Computed values

tetragonal ordered Mo0.5W0.5O3 (P4mm, #99) ((001)-plane biaxial strain: -1%) was studied in r2SCAN, where its calculated band gap equals 0.5 eV.
Within PBEsol, monoclinic Ca2SrTe3 (C2/m, #12) (atomic ordering with Immm symmetry) is found to have a volume of 33 Å³ per atom.
Within LDA, monoclinic Ag2SiTe3 (Cc, #9) is found to have a calculated smallest direct gap of 0.264 eV.
Fe2Cr3O8 (R3m) was studied in PBEsol, where its formation energy equals -1.7 eV per atom.
Within PET-OMat-S (machine-learned potential), rhombohedral Al4RhNi2 (R-3m, #166) (remark: without LO-TO splitting) is found to have a highest zone-center phonon of 359 cm⁻¹.
Within PBEsol+SOC, cubic AlCoIrTi (F-43m, #216) is found to have a magnetic moment of 0.2 μB per atom.
monoclinic Al2CuAu6 (C2/m, #12) was studied in PBEsol, where its density of states within about 0.2 eV of the Fermi level equals 0.276 states/eV per atom.
Within N12, tetragonal Zn2V3 (I4/mmm, #139) is found to have a density of states within about 0.2 eV of the Fermi level of 0.842 states/eV per atom, an elastic constant C11 of 251.8 GPa, an elastic constant C12 of 101.9 GPa, an elastic constant C13 of 107.7 GPa, an elastic constant C33 of 252.9 GPa and an elastic constant C44 of 118.9 GPa.
monoclinic Si2SO3 (Cc, #9) (P1 ordering, 54% unlike pairs) was studied in evGW@r2SCAN, where its calculated band gap equals 8.1 eV.
orthorhombic Au (Cmcm, #63) was studied in HSE06 (remark: doubtful), where its density of states within about 0.2 eV of the Fermi level equals 0.245 states/eV per atom and its mean Fermi velocity equals 15.80 10⁵ m/s.
orthorhombic ordered Ta0.5Nb0.5 (Pmm2, #25) was studied in HISS, where its calculated band gap equals 0.0 eV.
tetragonal USb2 (P4/nmm, #129) (under uniaxial strain of +1% in the [110] direction) was studied in r2SCAN, where its density of states within about 0.4 eV of the Fermi level equals 0.821 states/eV per atom and its largest spin moment on one atom equals 2.095 μB. As measured, unstrained USb2 (P4/nmm) has an ordered moment of 1.88 μB (for U).
Within r2SCAN, trigonal RuPdF6 (P312, #149) is found to have a formation energy of -1.8 eV per atom.
rhombohedral CuRbCs4Sb2 (R-3m, #166) (under uniaxial strain of +2% in the [1-100] direction) was studied in HSE06, where its volume equals 45 Å³ per atom.
cubic GaIrTiMg (F-43m, #216) was studied in r2SCAN0, where its calculated smallest direct gap equals 2.573 eV.
monoclinic ordered Rb0.5K0.5C (Cc, #9) was studied in HSE06, where its calculated band gap equals 4.7 eV.
orthorhombic In3Ca7O2 (Cmmm, #65) was studied in PBEsol, where its density of states within about 0.4 eV of the Fermi level equals 0.351 states/eV per atom.
β-GaSe (P63/mmc, #194) (under uniaxial strain of -1% in the [11-20] direction) was studied in HSE06+D3, where its mean transverse strain equals 0.199 %.
orthorhombic Hg2Cd3S4Te (Imm2, #44) was studied in Stillinger-Weber (force field), where its shear modulus (Hill average) equals 28.27 GPa, its Young's modulus (Hill average) equals 73.09 GPa, its Poisson's ratio (Hill average) equals 0.292, its longitudinal speed of sound in a polycrystal equals 3.934 km/s, its transverse speed of sound in a polycrystal equals 2.131 km/s and its elastic Debye temperature equals 237.4 K.
orthorhombic AsN2F5 (Immm, #71) was studied in HSE06+D3 (remark: doubtful: two programs disagree under rev-vdW-DF2), where its calculated band gap equals 6.6 eV.
Within SevenNet-0 (machine-learned potential), PdInSn (R3m) is found to have a lowest optical phonon at the zone centre (negative if imaginary) of 69.06 cm⁻¹.
Within PBEsol, monoclinic Al8GaInAs4P6 (Pm, #6) is found to have a hole mass (harmonic mean over directions) of 0.272 m_e.
LaAuO2 (Pnnm) (+1.5% biaxial strain in the (010) plane) was studied in AM05, where its energy relative to the unstrained cell equals 3.323 meV/atom and its mean in-plane stress, positive in tension equals 2.281 GPa.
NbVNi4 (Pmmn) was studied in PBEsol+DMFT, where its largest lasting moment of a d shell in the paramagnet equals 0.297 μB, its largest instantaneous moment of a d shell equals 1.919 μB and its mass enhancement of the quasiparticles equals 1.382.
monoclinic Sn4Se3SC4N4F4 (Pm, #6) was studied in r2SCAN+rVV10, where its volume equals 20 Å³ per atom.
Within PBEsol, tetragonal Co4Y2Si3P (P4mm, #99) (ferromagnetic order) is found to have a density of states within about 0.2 eV of the Fermi level of 0.626 states/eV per atom, a spin polarisation near the Fermi level of 15.67 % and a largest spin moment on one atom of 0.319 μB.
hcp Mg ((0001)-plane biaxial strain: +3%) was studied in LDA (remark: doubtful: the k-mesh, or the interpolation on it, may be too coarse), where its lowest optical phonon at the zone centre (negative if imaginary) equals 132.1 cm⁻¹.
AlB5N6 (P3m1) (-3.6% biaxial strain in the (10-10) plane, other dimensions held) was studied in r2SCAN, where its mean distance to the nearest neighbour equals 1.528 Å, its shortest distance from N to its first shell of neighbours equals 1.482 Å and its longest distance from N to its first shell of neighbours equals 1.608 Å.
Within rVV10, C18H14O2Se2 (P-1) is found to have a formation energy of -0.1 eV per atom.
Within LDA, cubic Na3TeF (Pm-3m, #221) is found to have a hole mass (harmonic mean over directions) of 0.733 m_e.
Within r2SCAN+rVV10, monoclinic As4Se2S3 (C2/c, #15) (under uniaxial strain of -2.4% in the [100] direction) (remark: doubtful) is found to have a hole mass (harmonic mean over directions) of 0.413 m_e.
orthorhombic Ni4Zr3Ge4 (Immm, #71) was studied in SOGGA, where its calculated band gap equals 0.0 eV.